First-principles data

DFT (r2SCAN) gives the In₂GaP₂As(010) surface (Imm2) (12.2 Å film) an ionization potential (IP) of 5.2 eV.
DFT (LDA) gives the (001) surface plane of clausthalite (PbSe) (15.6 Å film) an ionization potential (IP) of 4.6 eV.
DFT-PBE gives the SrI₂(001) surface (Pnma) (17.0 Å film) an ionization potential (IP) of 5.9 eV.
DFT (r2SCAN) predicts that the (0001) surface plane of low quartz (SiO₂) (9.1 Å film) has an ionization potential (IP) of 8.7 eV. Measurements on SiO2 (amorphous) find an ionisation energy of 9.4 eV.
revPBE+D3(BJ) predicts that a sheet of Ga2SeS (P63mc) (4 layers) (remark: doubtful) has an ionization potential (IP) of 5.8 eV.
r2SCAN+D3(BJ) gives a (11-20) film of Cd₂PCl (about 9 Å thick (on the ordered crystal's own axes), with As for the outermost P) an ionization potential (IP) of 5.4 eV.
HSE06@PBE gives a (0001) film of Si₃N₄ (about 7 Å thick, with Sb for the outermost N) an ionization potential (IP) of 5.7 eV.
hybrid DFT (HSE06) predicts that a sheet of Sb₂Te₃ (R3̄m) (2 layers) has an ionization potential (IP) of 4.8 eV.
DFT-PBE predicts that the YNbO₄(100) surface (P2₁) (10.2 Å film) has an ionization potential (IP) of 6.9 eV.
hybrid DFT (HSE06) gives the FeTa₂O₆(100) surface (P4₂/mnm) (4.8 Å film) an ionization potential (IP) of 6.6 eV.
DFT-PBE predicts that a sheet of Bi₂Te₃ (R3̄m) (1 layer) has an ionization potential (IP) of 5.4 eV. Experiment gives Bi2Te3 (R-3m) an ionisation energy of 5.3 eV (photoemission threshold).
DFT-PBE predicts that the α-Sn(110) surface (Fd3̄m) (9.4 Å film, hydrogen-capped) has an ionization potential (IP) of 4.6 eV.
DFT-PBE predicts that the Pb₄SnSe₅(100) surface (I4/mmm) (8.5 Å film) has an ionization potential (IP) of 4.3 eV.
hybrid DFT (HSE06) gives a sheet of In2Ga2Te2SeS an ionization potential (IP) of 6.0 eV.
PW91 predicts that the rhombohedral GeTe(112̄0) surface (8.4 Å film) has an ionization potential (IP) of 4.8 eV.
DFT-PBEsol gives the double perovskite Sr₂ZnWO₆(010) surface (P2₁/c) (5.7 Å film) an ionization potential (IP) of 4.9 eV.
DFT-PBE gives the ordered Mg₀.₇₅Zn₀.₂₅O(010) surface (C2/m) (6.0 Å film) an ionization potential (IP) of 4.8 eV.
DFT-PBE predicts that the (11-20) surface of In5PAs4 (R3m) (6.4 Å film) has an ionization potential (IP) of 4.9 eV.
DFT-PBE gives the NaLaO₂(110) surface (I4₁/amd) (5.1 Å film) an ionization potential (IP) of 3.0 eV.
DFT-PBEsol gives the ordered Hg₀.₂₅Zn₀.₇₅S(010) surface (Cm) (7.7 Å film) an ionization potential (IP) of 6.1 eV.
PBE+D3 predicts that a sheet of t-BaSnF₄ (2 layers) has an ionization potential (IP) of 5.4 eV.
DFT-PBEsol predicts that a sheet of PVC₂ has an ionization potential (IP) of 6.3 eV.
r2SCAN+D4 predicts that a neutral V_{S} center (next to 3 Cd and 1 In) in a sheet of CdInAlS₄ (28-atom cell) (remark: doubtful) has an ionization potential (IP) of 5.1 eV.
DFT (r2SCAN) predicts that the ordered Sn₀.₅Ge₀.₅(0001) surface (R3̄m) (7.2 Å film, hydrogen-capped) has an ionization potential (IP) of 4.8 eV.
r2SCAN+rVV10 predicts that a sheet of ordered InSe₀.₅S₀.₅ (Cm) (2 layers) (remark: doubtful) has an ionization potential (IP) of 6.1 eV.
hybrid DFT (HSE06) predicts that the (110) surface of rock-salt BaS (Fm-3m) (6.8 Å film) has an ionization potential (IP) of 4.0 eV. As measured, BaS (cubic, Fm-3m) has an ionisation energy of 4.9 eV (298 K, photoelectric threshold).
DFT-PBEsol predicts that a (100) film of HfO₂ (about 9 Å thick) has an ionization potential (IP) of 5.1 eV.
DFT (r2SCAN) predicts that the ordered Ge₀.₅Si₀.₅O₂(001) surface (P2/c) (4.7 Å film) has an ionization potential (IP) of 8.2 eV.
DFT-PBE gives the ordered Ta₀.₅Nb₀.₅P(010) surface (Pc) (14.1 Å film) an ionization potential (IP) of 4.1 eV.
DFT-PBE predicts that the (110) surface of half-Heusler TiCoSb (F-43m) (6.2 Å film) has an ionization potential (IP) of 4.2 eV.
HSE06@PBE gives a sheet of rhombohedral GeSe (2 layers) (remark: doubtful) an ionization potential (IP) of 5.8 eV. In experiments on GeSe (orthorhombic (GeS-type, Pnma)), the ionisation energy is 5.47 eV (photoemission).
PBE+D3(BJ) predicts that the LiF(110) surface (Fm3̄m) (12.9 Å film) has an ionization potential (IP) of 7.2 eV. In experiments on LiF (Fm-3m), the ionisation energy is 12 eV (approximate value, top of F 2p valence band).